Formula  Symmetry  System  Theory  Result  experimental value
Mg5ScAl7Si5N18  P1  -  r²SCAN  k²_max (thickness-shear mode) 11.6 %; maximum effective transverse piezoelectric coefficient e31,f 1.50 C m⁻²; maximum piezoelectric energy-harvesting FOM (e31,f)²/(ε_0ε_r) 20.4 GPa  -
SrTeO3  Pnma  temperature: 300  Boltzmann equation in PET-MAD, on a structure that the potential relaxed and DFT didn't  relative coherence contribution to the lattice thermal conductivity at 300 K (BTE, machine-learned potential) 8 %; 4ph share of the total scattering rate of heat-carrying phonons at 300 K (phonon BTE with an ML potential) 7 %; mean free path above which phonons carry half of the heat at 300 K (Boltzmann transport, machine-learned potential) 15.5 nm  -
AcTe3  Cmcm  -  r2SCAN+rVV10, for the best-conducting or the mean polarisation  energy ħω_pl of the lowest plasma resonance (highest-conductivity or mean polarisation) 14.72 eV  -
Pt2CaGe2  I4/mmm  -  r²SCAN  solar absorptance αs (flat surface) 38 %; plasmonic quality factor −ε1/ε2 at 633 nm 0.59; reflectance at 633 nm 54 %; light transmittance τv of a layer of thickness 10 nm under daylight illumination 48 %; reflectance difference between polarizations at 633 nm 20 points  -
lead tetrafluoroberyllate  I-4  -  r2SCAN+rVV10  magnetic moment 0.00 μB/atom  -
sodium metatantalate  R3m  -  r²SCAN  heat of formation -2.87 eV per atom  NaTaO3 (orthorhombic perovskite, Pnma): formation enthalpy -1378 kJ/mol (powder, 298 K, oxide melt solution calorimetry with thermochemical cycle)
AlAg2BS4  I-4  -  PBEsol  theoretical density 4.37 g/cm^3  -
ReNb3Cs2O12  R3m  treated as non-magnetic  r²SCAN  heat of formation -2.58 eV per atom  -
HgAu3Cs3  P-62m  -  optB86b-vdW  atomic volume 42.0 Å³/atom  -
ordered Sn0.5Ge0.5Se  R-3m  -  r2SCAN with spin-orbit coupling  signed inversion gap at the r2SCAN level (positive if normal, negative if inverted) 0.34 eV  -
α-NaMnO2  C2/m  -  r2SCAN+U  atomic volume 10.8 Å³/atom  volume 10.70 Å³/atom (diffraction)
Li7SbS6  R3  -  r²SCAN  theoretical Kane energy at the minimum direct band gap 0.42 eV  -
YPt5Al2  I4/mmm  -  r²SCAN  theoretical density 14.70 g/cm^3; E_compound − E_competing phases -43 meV atom⁻¹; cohesive energy 6.10 eV per atom; density of states at the Fermi level 0.20 per eV per atom  -
AlMgLaB3  P4/mmm  -  a learned potential, on a structure that the potential relaxed and DFT didn't  mean atomic volume of the structure optimised with a machine-learned potential and not with DFT 15.38 Å³/atom; MLIP formation energy (MLIP-relaxed structure, no DFT relaxation) -0.383 eV per atom; MLP-predicted formation energy with respect to competing phases for a structure relaxed by the MLP only, without DFT 93 meV atom⁻¹  -
Ra2Nb2O7  Cmc21  -  r²SCAN  atomic volume 16.0 Å³/atom  -
TaNi2Te3  P21/m  -  r2SCAN+rVV10  magnetic moment 0.00 μB/atom  -